Task: estimate the DFT-PBEsol result for Pb2SeTe (R-3m).
Answer: volume 30.8 Å³ per atom

Q: What does DFT-PBEsol give for Zn4CdS5 (I-4m2) (remark: without LO-TO splitting)?
A: The top optical phonon is 329 cm⁻¹.

Task: estimate the MS2 result for antifluorite lithium telluride.
Answer: mean electron mass 0.36 electron masses

Q: What does MACE-MPA-0+D3(BJ) (machine-learned potential) give for Ga2TeSe (P3m1)?
A: The shear modulus (Hill average) is 18.57 GPa, the Young's modulus (Hill average) is 46.28 GPa, the elastic constant C11 is 70.76 GPa, the elastic constant C12 is 21.83 GPa, the elastic constant C13 is 14.43 GPa and the elastic constant C33 is 41.85 GPa.

Task: estimate the DFT (LDA) result for ottemannite Sn2S3 (Pnma) (remark: doubtful).
Answer: mean electron mass 0.51 electron masses

Q: What does B3LYP give for Zr3Ge3N8 (C2) (+1% (100) biaxial strain)?
A: The calculated smallest direct gap is 3.133 eV.

Q: What does DFT (LDA) give for HfNbO4 (Cmmm) (remark: doubtful: it includes the strain energy of another functional's geometry)?
A: The energy of formation is -3.49 eV per atom.

Q: What does DFT-PBE give for TiTaRu2 (P4/mmm) (on the lattice of TiWRu2) (remark: without LO-TO splitting)?
A: The top optical phonon is 286 cm⁻¹.

Q: What does DFT-PBEsol give for InGaAl2SbAs3 (Pm)?
A: The lattice constant a is 7.230 Å, the lattice constant b is 4.157 Å, the lattice constant c is 7.231 Å, the density is 4.738 g/cm³, the mean distance to the nearest neighbour is 2.524 Å and the β of the conventional cell is 109.4 °.

Q: What does DFT-r2SCAN give for Ti4Si3Ge (Fmmm) (-2.4% uniaxial strain parallel to [001])?
A: The volume is 14.7 Å³ per atom.

Q: What does DFT-PBEsol give for wurtzite InN (P63mc)?
A: The volume is 15.5 Å³ per atom.
In the lab, it shows a volume of 15.39 Å³/atom (diffraction).

Task: estimate the DFT-PBE result for Nb3Ta3C4N2 (Pm) (+1.5% uniaxial strain parallel to [001]).
Answer: longest distance from Nb to its first shell of neighbours 2.214 Å and mean transverse strain -0.435 %